Simulation summary

V2Se3Te, sheet, +1.2% biaxial strain in its plane / DFT (PBE) / magnetic moment 0.33 μB per atom
monoclinic AgCoPdSn (Pm) / vdW-DF-cx / formation energy 0.01 eV per atom
ScGa3O6 (P-3m1) / DFT (PBEsol) / electron effective mass 0.28 electron masses
monoclinic Au2P3 (C2/m), at 1.5 gigapascals / DFT (PBE) / volume 19.2 Å³ per atom; vs experiment: Au2P3 (C2/m) at ambient pressure: volume = 18.77 Å³/atom (diffraction)
monoclinic RuPt2NiGe4 (Pm) / DFT (PBEsol) / formation energy -0.42 eV per atom
trigonal Ga4TeSe2S (P3m1) / DFT-LDA / formation energy -0.49 eV per atom
orthorhombic W2MoO9 (Cmmm) / DFT (PBEsol) (remark: doubtful: the gap is so narrow that the bands may be inverted) / hole mass (harmonic mean over directions) 1.847 m_e
hexagonal WMoP2I2 (P-6m2), at 8 gigapascals / PBE+D3(BJ) / density of states within about 0.2 eV of the Fermi level 0.470 states/eV per atom
trigonal ordered HgSe0.5Te0.5 (P3m1) / DFT (PBE) / bulk modulus 37 GPa
cubic CuAl (Fd-3m) / DFT (PBEsol) / volume 13.4 Å³ per atom; vs experiment: CuAl (C2/m): volume = 14.03 Å³/atom (diffraction)
In4PN3 (P-43m) / DFT (PBE) (remark: doubtful) / shear modulus (Hill average) 38.73 GPa / Young's modulus (Hill average) 102.7 GPa / elastic constant C11 130.4 GPa / elastic constant C12 82.18 GPa / elastic constant C44 53.23 GPa / Poisson's ratio (Hill average) 0.326
orthorhombic Ag4In2SnSb (Pmm2), at 6 gigapascals / DFT (PBE) / lattice constant a 4.559 Å / lattice constant b 5.981 Å / lattice constant c 6.100 Å / density 9.001 g/cm³ / mean distance to the nearest neighbour 2.896 Å / shortest distance from Sn to its first shell of neighbours 2.905 Å
trigonal zinc phosphide (P-3m1) / r²SCAN+D3(BJ) / density of states within about 0.2 eV of the Fermi level 0.148 states/eV per atom
Fe2MnAsO6 (R3) / PBE+U / calculated gap between filled and empty bands at the mesh's k-points, which can be wider than the band gap (0 if under 0.1 eV) 1.27 eV
hexagonal LaThRu6B4 (P6/mmm) / DFT (PBEsol) / density of states within about 0.4 eV of the Fermi level 0.691 states/eV per atom
orthorhombic TiHf2NbO8 (Cmmm), (001)-plane biaxial strain: +2.4%, cell clamped out of plane / MACE-MPA-0 (machine-learned potential) / energy relative to the unstrained cell 16.66 meV/atom / mean in-plane stress, positive in tension 8.784 GPa